{"formula": "Ti2N2ClBr", "sg": "Pmm2", "xc": "PBE+D3(BJ)", "lattice parameter a [Å]": 3.298, "lattice parameter b [Å]": 3.929, "length of lattice vector c [Å]": 8.006, "density [g/cm^3]": 3.828, "mean nearest-neighbour distance [Å]": 2.174}
{"formula": "Ru2CTe", "sg": "Pmn21", "case": "+1.6% (001) biaxial strain", "xc": "GGA-PBE", "lattice parameter a [Å]": 3.093, "lattice parameter b [Å]": 7.595, "length of lattice vector c [Å]": 5.379, "density [g/cm^3]": 8.983, "mean nearest-neighbour distance [Å]": 2.159, "shortest Te–X distance (X in the first shell) [Å]": 2.660}
{"formula": "NaGe3P3", "sg": "Pmc21", "case": "-3% (001) biaxial strain", "xc": "GGA-PBE", "lattice parameter a [Å]": 3.560, "lattice parameter b [Å]": 8.246, "length of lattice vector c [Å]": 10.83, "density [g/cm^3]": 3.488, "mean nearest-neighbour distance [Å]": 2.443, "shortest P–X distance (X in the first shell) [Å]": 2.342, "measured": "NaGe3P3 (Pmc21): a = 3.628, b = 8.407, c = 10.332 Å (93 K, diffraction, on the paper's own axes)"}
{"formula": "Fe2PtPdNi8", "sg": "Pm", "case": "-3% uniaxial strain along [001]", "xc": "GGA-PBE", "lattice parameter a [Å]": 5.125, "lattice parameter b [Å]": 3.665, "length of lattice vector c [Å]": 7.863, "density [g/cm^3]": 10.34, "mean nearest-neighbour distance [Å]": 2.439, "shortest Pt–X distance (X in the first shell) [Å]": 2.515}
{"formula": "AlB7N8", "sg": "Cmm2", "case": "uniaxial [001] strain of -1%", "xc": "PBE+D3(BJ)", "lattice parameter a [Å]": 5.204, "lattice parameter b [Å]": 12.94, "length of lattice vector c [Å]": 4.434, "density [g/cm^3]": 2.388, "mean nearest-neighbour distance [Å]": 1.462, "shortest N–X distance (X in the first shell) [Å]": 1.386}
{"formula": "MgSnO3", "sg": "R3c", "case": "-1% uniaxial strain along [0001]", "xc": "GGA-PBEsol", "lattice parameter a [Å]": 5.268, "length of lattice vector c [Å]": 13.90, "density [g/cm^3]": 5.694, "mean nearest-neighbour distance [Å]": 2.038, "shortest O–X distance (X in the first shell) [Å]": 2.037, "maximum first-shell bond length around oxygen [Å]": 2.172}
{"formula": "AuScCl4", "sg": "C2/m", "case": "at 1.5 GPa", "xc": "PBE+D3(BJ)", "lattice parameter a [Å]": 11.29, "lattice parameter b [Å]": 3.696, "length of lattice vector c [Å]": 6.855, "density [g/cm^3]": 4.504, "mean nearest-neighbour distance [Å]": 2.516, "shortest Cl–X distance (X in the first shell) [Å]": 2.492}
{"formula": "MoSeTe", "case": "isolated sheet", "xc": "GGA-PBE", "lattice parameter a [Å]": 3.431, "mean nearest-neighbour distance [Å]": 2.611, "vertical height h between the lowest and highest atoms [Å]": 3.478, "shortest Se–X distance (X in the first shell) [Å]": 2.557, "maximum first-shell bond length around selenium [Å]": 2.557}
{"formula": "double perovskite NiMnTb2O6", "xc": "PBE+U", "lattice parameter a [Å]": 5.286, "lattice parameter b [Å]": 5.600, "length of lattice vector c [Å]": 9.218, "conventional unit cell angle β [degrees]": 124.6, "measured": "a = 5.271 Å (295 K, powder X-ray Rietveld refinement in P21/n, on the paper's own axes)"}
{"formula": "ordered Zr0.5Ti0.5O2", "sg": "Pmma", "case": "uniaxial [010] strain of +0.75%", "xc": "GGA-PBEsol", "lattice parameter a [Å]": 3.890, "lattice parameter b [Å]": 3.908, "length of lattice vector c [Å]": 10.10, "density [g/cm^3]": 4.391, "mean nearest-neighbour distance [Å]": 1.985, "shortest Zr–X distance (X in the first shell) [Å]": 2.031, "measured": "unstrained Zr0.5Ti0.5O2 (orthorhombic, Pbcn): density = 5.06 g/cm³"}
{"formula": "sinoite (Si2N2O)", "case": "-1.5% (010) biaxial strain", "xc": "GGA-PBEsol", "lattice parameter a [Å]": 8.797, "lattice parameter b [Å]": 5.558, "length of lattice vector c [Å]": 4.795, "density [g/cm^3]": 2.839, "mean nearest-neighbour distance [Å]": 1.663, "shortest O–X distance (X in the first shell) [Å]": 1.627, "measured": "Si2N2O (Cmc21): a = 8.871, b = 5.491, c = 4.85 Å (diffraction, on the paper's own axes); unstrained Si2N2O (Cmc21): density = 2.8 g/cm³ (theoretical (fully dense) density)"}
{"formula": "MoNbSe2Te2", "sg": "P-6m2", "case": "-1% (0001) biaxial strain", "xc": "rev-vdW-DF2", "lattice parameter a [Å]": 3.459, "length of lattice vector c [Å]": 13.35, "density [g/cm^3]": 7.224, "mean nearest-neighbour distance [Å]": 2.664, "shortest Mo–X distance (X in the first shell) [Å]": 2.720, "maximum first-shell bond length around molybdenum [Å]": 2.720}
{"formula": "ordered MgGe0.5Si0.5O3", "sg": "R3", "xc": "GGA-PBEsol", "lattice parameter a [Å]": 4.872, "length of lattice vector c [Å]": 13.67, "density [g/cm^3]": 4.349, "mean nearest-neighbour distance [Å]": 1.859}
{"formula": "zincblende CdTe", "sg": "F-43m", "case": "uniaxial [111] strain of +2.4%", "xc": "r²SCAN", "lattice parameter a [Å]": 6.582, "density [g/cm^3]": 5.594, "mean nearest-neighbour distance [Å]": 2.846, "shortest Te–X distance (X in the first shell) [Å]": 2.846, "maximum first-shell bond length around tellurium [Å]": 2.864, "mean lateral strain ε_lat [%]": -0.670, "measured": "unstrained CdTe (cubic, F-43m): density = 5.87 g/cm³ (300 K); unstrained CdTe (zincblende, F-43m): a = 6.481 Å (298 K)"}
{"formula": "WSSe", "sg": "P-3m1", "case": "uniaxial [11-20] strain of +2%", "xc": "PBE+D3(BJ)", "lattice parameter a [Å]": 3.223, "length of lattice vector c [Å]": 12.43, "density [g/cm^3]": 8.655, "mean nearest-neighbour distance [Å]": 2.447, "shortest W–X distance (X in the first shell) [Å]": 2.408, "maximum first-shell bond length around tungsten [Å]": 2.541}
{"formula": "MgCd3Zn4O8", "sg": "P3m1", "xc": "GGA-PBEsol", "lattice parameter a [Å]": 6.719, "length of lattice vector c [Å]": 5.485, "density [g/cm^3]": 5.816, "mean nearest-neighbour distance [Å]": 2.003}